Simulation summary

wurtzite magnesium selenide, uniaxial strain ε = +2.25% along [1-100]; PBEsol on HSE06 bands with spin–orbit coupling; electron mobility averaged over all directions at 300 K 287.7 cm2/V·s; electron mobility along the stress direction at 300 K 303.9 cm2/V·s; mean transverse electron mobility (⊥ to the loading axis, 300 K) 279.6 cm2/V·s; μ_h (300 K, directional average) 23.35 cm2/V·s; μ_p (∥ stress, 300 K) 11.54 cm2/V·s; μ_p (⊥ stress, avg., 300 K) 29.25 cm2/V·s
InAl2BN4 (P-42m), +3% biaxial strain in the (001) plane; PBEsol on HSE06 bands with spin–orbit coupling; electron mobility averaged over all directions at 300 K 732.8 cm2/V·s; average in-plane electron mobility at 300 K (strain plane) 823.5 cm2/V·s; μ_e at 300 K (⊥ strained plane) 551.4 cm2/V·s; μ_h (300 K, directional average) 199.0 cm2/V·s; average hole mobility in the strained plane at 300 K 121.9 cm2/V·s; p-type carrier mobility at 300 K, perpendicular to the plane of applied strain 353.2 cm2/V·s
Zn3SSe2 (I-4m2), (001) biaxial strain, ε = +0.8%; PBEsol on HSE06 bands with spin–orbit coupling; electron mobility averaged over all directions at 300 K 594.0 cm2/V·s; average in-plane electron mobility at 300 K (strain plane) 595.8 cm2/V·s; μ_e at 300 K (⊥ strained plane) 590.3 cm2/V·s; μ_h (300 K, directional average) 58.69 cm2/V·s; average hole mobility in the strained plane at 300 K 60.09 cm2/V·s; p-type carrier mobility at 300 K, perpendicular to the plane of applied strain 55.88 cm2/V·s
ordered Ga0.5Al0.5N (P4/nmm), at p = 10 GPa; PBEsol on HSE06 bands with spin–orbit coupling; electron mobility averaged over all directions at 300 K 583.2 cm2/V·s; μ_n (⊥ c, T = 300 K) 624.6 cm2/V·s; electron mobility along the c axis at 300 K 500.3 cm2/V·s; μ_h (300 K, directional average) 156.3 cm2/V·s; basal-plane hole mobility at 300 K 144.1 cm2/V·s; hole mobility along the c axis at 300 K 180.5 cm2/V·s [experiment: Ga0.5Al0.5N (alloy, P63mc): electron mobility 74 cm²/(V s) (film, 4.4e+18 carriers per cm³, n-type, Si-In co-doped), electron mobility 33.6 cm²/(V s) (film, doped, 1.4e+18 carriers per cm³, 295 K, Hall mobility, van der Pauw Hall effect); Ga0.5Al0.5N (alloy, wurtzite, P63mc): hole mobility 2.7 cm²/(V s) (film, 2.2e+17 carriers per cm³, p-type, Mg-doped, on AlN/sapphire template)]
InPS4 (I-4), uniaxial strain ε = +0.5% along [001]; PBEsol on HSE06 bands with spin–orbit coupling; electron mobility averaged over all directions at 300 K 58.09 cm2/V·s; electron mobility along the stress direction at 300 K 47.87 cm2/V·s; mean transverse electron mobility (⊥ to the loading axis, 300 K) 63.20 cm2/V·s; μ_h (300 K, directional average) 19.39 cm2/V·s; μ_p (∥ stress, 300 K) 22.24 cm2/V·s; μ_p (⊥ stress, avg., 300 K) 17.97 cm2/V·s
ordered AlAs0.5Sb0.5 (P-4m2); PBEsol on HSE06 bands with spin–orbit coupling; electron mobility averaged over all directions at 300 K 1568 cm2/V·s; μ_n (⊥ c, T = 300 K) 1566 cm2/V·s; electron mobility along the c axis at 300 K 1573 cm2/V·s; electron mobility along the stress direction at 300 K 1566 cm2/V·s; mean transverse electron mobility (⊥ to the loading axis, 300 K) 1570 cm2/V·s; μ_h (300 K, directional average) 541.9 cm2/V·s
In3P2As (I-4m2); PBEsol on HSE06 bands with spin–orbit coupling; electron mobility averaged over all directions at 300 K 6260 cm2/V·s; μ_n (⊥ c, T = 300 K) 6342 cm2/V·s; electron mobility along the c axis at 300 K 6095 cm2/V·s; μ_h (300 K, directional average) 216.4 cm2/V·s; basal-plane hole mobility at 300 K 223.9 cm2/V·s; hole mobility along the c axis at 300 K 201.6 cm2/V·s
NaCaP (F-43m); PBEsol on HSE06 bands with spin–orbit coupling; electron mobility averaged over all directions at 300 K 55.41 cm2/V·s
2H-tin disulfide, shear strain of +1.2% between the [0001] and [11-20] directions; PBEsol on HSE06 bands with spin–orbit coupling; electron mobility averaged over all directions at 300 K 54.23 cm2/V·s [experiment: unstrained SnS2 (P-3m1): electron mobility 50 cm²/(V s) (single crystal)]
AlB2N2P (I-4m2), uniaxial strain ε = +1.5% along [001]; PBEsol on HSE06 bands with spin–orbit coupling; electron mobility averaged over all directions at 300 K 381.1 cm2/V·s; electron mobility along the stress direction at 300 K 119.3 cm2/V·s; mean transverse electron mobility (⊥ to the loading axis, 300 K) 512.0 cm2/V·s; μ_h (300 K, directional average) 146.5 cm2/V·s; μ_p (∥ stress, 300 K) 72.30 cm2/V·s; μ_p (⊥ stress, avg., 300 K) 183.6 cm2/V·s
SrMgSe2 (R-3m), (0001) biaxial strain, ε = +1.5%; PBEsol on HSE06 bands with spin–orbit coupling; electron mobility averaged over all directions at 300 K 201.7 cm2/V·s; average in-plane electron mobility at 300 K (strain plane) 203.4 cm2/V·s; μ_e at 300 K (⊥ strained plane) 198.4 cm2/V·s; μ_h (300 K, directional average) 42.07 cm2/V·s; average hole mobility in the strained plane at 300 K 28.66 cm2/V·s; p-type carrier mobility at 300 K, perpendicular to the plane of applied strain 68.90 cm2/V·s
CsBeSb (P-6m2); PBEsol on HSE06 bands with spin–orbit coupling; electron mobility averaged over all directions at 300 K 56.09 cm2/V·s; μ_n (⊥ c, T = 300 K) 69.42 cm2/V·s; electron mobility along the c axis at 300 K 29.43 cm2/V·s; μ_h (300 K, directional average) 93.16 cm2/V·s; basal-plane hole mobility at 300 K 136.9 cm2/V·s; hole mobility along the c axis at 300 K 5.666 cm2/V·s
ordered In0.5Al0.5P0.5As0.5 (R3m); PBEsol on HSE06 bands with spin–orbit coupling; electron mobility averaged over all directions at 300 K 1096 cm2/V·s; μ_n (⊥ c, T = 300 K) 1090 cm2/V·s; electron mobility along the c axis at 300 K 1107 cm2/V·s; μ_h (300 K, directional average) 188.0 cm2/V·s; basal-plane hole mobility at 300 K 234.2 cm2/V·s; hole mobility along the c axis at 300 K 95.56 cm2/V·s
CsGaPH (P3m1); PBEsol on HSE06 bands with spin–orbit coupling; electron mobility averaged over all directions at 300 K 344.4 cm2/V·s; μ_n (⊥ c, T = 300 K) 458.5 cm2/V·s; electron mobility along the c axis at 300 K 116.1 cm2/V·s; μ_h (300 K, directional average) 41.20 cm2/V·s; basal-plane hole mobility at 300 K 38.16 cm2/V·s; hole mobility along the c axis at 300 K 47.28 cm2/V·s
ordered MgS0.5Se0.5 (R-3m); PBEsol on HSE06 bands with spin–orbit coupling; electron mobility averaged over all directions at 300 K 139.4 cm2/V·s; μ_n (⊥ c, T = 300 K) 140.2 cm2/V·s; electron mobility along the c axis at 300 K 138.0 cm2/V·s; average in-plane electron mobility at 300 K (strain plane) 140.2 cm2/V·s; μ_e at 300 K (⊥ strained plane) 138.0 cm2/V·s; μ_h (300 K, directional average) 35.07 cm2/V·s
ordered AlP0.5As0.5 (P3m1), uniaxial strain ε = -1.5% along [0001]; PBEsol on HSE06 bands with spin–orbit coupling; electron mobility averaged over all directions at 300 K 300.8 cm2/V·s; electron mobility along the stress direction at 300 K 115.1 cm2/V·s; mean transverse electron mobility (⊥ to the loading axis, 300 K) 393.6 cm2/V·s; μ_h (300 K, directional average) 215.2 cm2/V·s; μ_p (∥ stress, 300 K) 98.10 cm2/V·s; μ_p (⊥ stress, avg., 300 K) 273.7 cm2/V·s
ordered In0.25Al0.75As (P-43m); PBEsol on HSE06 bands with spin–orbit coupling; electron mobility averaged over all directions at 300 K 347.5 cm2/V·s; μ_h (300 K, directional average) 145.5 cm2/V·s
ordered In0.25Ga0.75N (Pmm2); PBEsol on HSE06 bands with spin–orbit coupling; electron mobility averaged over all directions at 300 K 2123 cm2/V·s
Ga3P2As (P3m1), (0001) biaxial strain, ε = -3%; PBEsol on HSE06 bands with spin–orbit coupling; electron mobility averaged over all directions at 300 K 216.0 cm2/V·s; average in-plane electron mobility at 300 K (strain plane) 155.1 cm2/V·s; μ_e at 300 K (⊥ strained plane) 337.6 cm2/V·s; μ_h (300 K, directional average) 554.7 cm2/V·s; average hole mobility in the strained plane at 300 K 773.6 cm2/V·s; p-type carrier mobility at 300 K, perpendicular to the plane of applied strain 116.9 cm2/V·s
SiSn (Imm2), at 1 GPa; PBEsol on HSE06 bands with spin–orbit coupling (remark: doubtful); electron mobility averaged over all directions at 300 K 3223 cm2/V·s
BaSrSn (F-43m); PBEsol on HSE06 bands with spin–orbit coupling; electron mobility averaged over all directions at 300 K 25.68 cm2/V·s; μ_h (300 K, directional average) 16.47 cm2/V·s
AlB3N4 (Cm), uniaxial strain ε = -0.8% along [100]; PBEsol on HSE06 bands with spin–orbit coupling (remark: doubtful); electron mobility averaged over all directions at 300 K 56.19 cm2/V·s; mean transverse electron mobility (⊥ to the loading axis, 300 K) 51.85 cm2/V·s
HP3-silicon disulfide, uniaxial strain ε = +0.5% along [100]; PBEsol on HSE06 bands with spin–orbit coupling; electron mobility averaged over all directions at 300 K 128.2 cm2/V·s; electron mobility along the stress direction at 300 K 116.1 cm2/V·s; mean transverse electron mobility (⊥ to the loading axis, 300 K) 134.3 cm2/V·s; μ_h (300 K, directional average) 22.96 cm2/V·s; μ_p (∥ stress, 300 K) 21.98 cm2/V·s; μ_p (⊥ stress, avg., 300 K) 23.45 cm2/V·s
CsSrAs (P4/nmm); PBEsol on HSE06 bands with spin–orbit coupling; electron mobility averaged over all directions at 300 K 121.0 cm2/V·s; μ_n (⊥ c, T = 300 K) 121.3 cm2/V·s; electron mobility along the c axis at 300 K 120.2 cm2/V·s
ordered GaTe0.5Se0.5 (R3m), (0001) biaxial strain, ε = +3%; PBEsol on HSE06 bands with spin–orbit coupling; electron mobility averaged over all directions at 300 K 988.8 cm2/V·s; average in-plane electron mobility at 300 K (strain plane) 803.4 cm2/V·s; μ_e at 300 K (⊥ strained plane) 1360 cm2/V·s; μ_h (300 K, directional average) 210.8 cm2/V·s; average hole mobility in the strained plane at 300 K 100.2 cm2/V·s; p-type carrier mobility at 300 K, perpendicular to the plane of applied strain 431.9 cm2/V·s
ordered ZnS0.5Te0.5 (R3m), (10-10) biaxial strain, ε = +3%; PBEsol on HSE06 bands with spin–orbit coupling (remark: doubtful); electron mobility averaged over all directions at 300 K 387.8 cm2/V·s; average in-plane electron mobility at 300 K (strain plane) 406.7 cm2/V·s; μ_e at 300 K (⊥ strained plane) 350.1 cm2/V·s; μ_h (300 K, directional average) 112.3 cm2/V·s; average hole mobility in the strained plane at 300 K 71.78 cm2/V·s; p-type carrier mobility at 300 K, perpendicular to the plane of applied strain 193.4 cm2/V·s
ordered In0.5Al0.5As0.5Sb0.5 (Pmm2), at p = 1 GPa; PBEsol on HSE06 bands with spin–orbit coupling; electron mobility averaged over all directions at 300 K 2914 cm2/V·s; μ_h (300 K, directional average) 681.8 cm2/V·s
indium(III) sulfide (In2S3) (Imm2), uniaxial strain ε = +2% along [100]; PBEsol on HSE06 bands with spin–orbit coupling; electron mobility averaged over all directions at 300 K 169.6 cm2/V·s; electron mobility along the stress direction at 300 K 152.2 cm2/V·s; mean transverse electron mobility (⊥ to the loading axis, 300 K) 178.2 cm2/V·s [experiment: In2S3 (β, I41/amd): electron mobility 17.6 cm²/(V s) (298 K, n-type, highest reported value)]
ordered Ge0.5Si0.5C (P-4m2); PBEsol on HSE06 bands with spin–orbit coupling (remark: doubtful); electron mobility averaged over all directions at 300 K 1398 cm2/V·s; μ_n (⊥ c, T = 300 K) 1055 cm2/V·s; μ_h (300 K, directional average) 394.3 cm2/V·s; basal-plane hole mobility at 300 K 397.4 cm2/V·s; hole mobility along the c axis at 300 K 388.2 cm2/V·s
SnSi5 (I-4m2), uniaxial strain ε = -1.5% along [001]; PBEsol on HSE06 bands with spin–orbit coupling (remark: doubtful); electron mobility averaged over all directions at 300 K 864.4 cm2/V·s; electron mobility along the stress direction at 300 K 97.52 cm2/V·s; mean transverse electron mobility (⊥ to the loading axis, 300 K) 1248 cm2/V·s; μ_h (300 K, directional average) 2811 cm2/V·s; μ_p (∥ stress, 300 K) 2556 cm2/V·s
Ga2AlN3 (I-4m2), (110) biaxial strain, ε = -2.25%; PBEsol on HSE06 bands with spin–orbit coupling; electron mobility averaged over all directions at 300 K 1250 cm2/V·s; average in-plane electron mobility at 300 K (strain plane) 1251 cm2/V·s; μ_e at 300 K (⊥ strained plane) 1248 cm2/V·s; μ_h (300 K, directional average) 110.8 cm2/V·s; average hole mobility in the strained plane at 300 K 121.1 cm2/V·s; p-type carrier mobility at 300 K, perpendicular to the plane of applied strain 90.18 cm2/V·s
ScInGaN3 (P3m1), uniaxial strain ε = -0.75% along [0001]; PBEsol on HSE06 bands with spin–orbit coupling; electron mobility averaged over all directions at 300 K 302.7 cm2/V·s; electron mobility along the stress direction at 300 K 325.2 cm2/V·s; mean transverse electron mobility (⊥ to the loading axis, 300 K) 291.4 cm2/V·s; μ_h (300 K, directional average) 76.29 cm2/V·s; μ_p (∥ stress, 300 K) 105.1 cm2/V·s; μ_p (⊥ stress, avg., 300 K) 61.90 cm2/V·s